## orthorhombic Y₄Pd₃Ge (Pmm2, no. 25), neutral Hᵢ, supercell of 32 atoms
r2SCAN+SOC results
mean density of states in a window of roughly ±0.4 eV centred on EF: 0.605 states/eV per atom

## Co2B (I4/mcm)
BEEF-vdW results
mean density of states in a window of roughly ±0.4 eV centred on EF: 1.021 states/eV per atom
degree of spin polarisation around EF: -51.45 %
largest atomic spin magnetic moment: 1.020 μ_B
experimental value: ordered moment = 0.8 μB (tetragonal CuAl2-type, for Co)

## tetragonal PtNiGe (P4/nmm, no. 129), neutral Ni_Ge, supercell of 24 atoms
AM05+SOC results
mean density of states in a window of roughly ±0.4 eV centred on EF: 0.575 states/eV per atom
net spin magnetic moment per cell: 1.433 μ_B
largest atomic spin magnetic moment: 0.646 μ_B
maximum magnitude of the site-projected orbital moment: 0.057 μ_B

## tetragonal Y₂NiN₂ (I4/mmm, no. 139), Mn_Ni, 1 out of 5
r2SCAN results
mean density of states in a window of roughly ±0.4 eV centred on EF: 0.235 states/eV per atom
degree of spin polarisation around EF: -36.76 %
net spin magnetic moment per cell: 3.226 μ_B
largest atomic spin magnetic moment: 3.289 μ_B

## Ba6Ga5N (R-3c)
r2SCAN-L results
mean density of states in a window of roughly ±0.4 eV centred on EF: 0.474 states/eV per atom

## orthorhombic La₂Cu₂O₅ (Pbam, no. 55), Mo_La, 1 out of 8
PBEsol results
mean density of states in a window of roughly ±0.4 eV centred on EF: 0.249 states/eV per atom

## rhombohedral Ti₃Al₂ (R3̄m, no. 166), Nb_Ti (next to 7 Al and 7 Ti), 1 out of 21
r2SCAN results
mean density of states in a window of roughly ±0.4 eV centred on EF: 0.643 states/eV per atom
degree of spin polarisation around EF: -11.68 %
net spin magnetic moment per cell: 9.519 μ_B
largest atomic spin magnetic moment: 0.849 μ_B

## EuCu3Mn4O12 (Im-3)
r2SCAN results
remark: not the ground state; doubtful: the run may have ended in a false, metastable or unconverged electronic or spin state
mean density of states in a window of roughly ±0.4 eV centred on EF: 0.352 states/eV per atom
degree of spin polarisation around EF: 78.25 %

## tetragonal Fe₃Co₂ (I4/mmm, no. 139), neutral Fe_Co, supercell of 25 atoms
PBEsol results
mean density of states in a window of roughly ±0.4 eV centred on EF: 0.742 states/eV per atom
degree of spin polarisation around EF: -41.53 %
net spin magnetic moment per cell: 57.22 μ_B
largest atomic spin magnetic moment: 2.728 μ_B

## trigonal MgCu₈In₃ (P3m1, no. 156)
r2SCAN+SOC results
mean density of states in a window of roughly ±0.4 eV centred on EF: 0.248 states/eV per atom

## Sc2ZrIr9 (P4/mmm)
r2SCAN+SOC results
mean density of states in a window of roughly ±0.4 eV centred on EF: 0.858 states/eV per atom

## RuO2 (P42/mnm), Cd substituting for Ru, 25% Cd
GAM results
remark: doubtful: the average over energy may be far from the value at the Fermi level itself, and can even change the other way
mean density of states in a window of roughly ±0.4 eV centred on EF: 0.652 states/eV per atom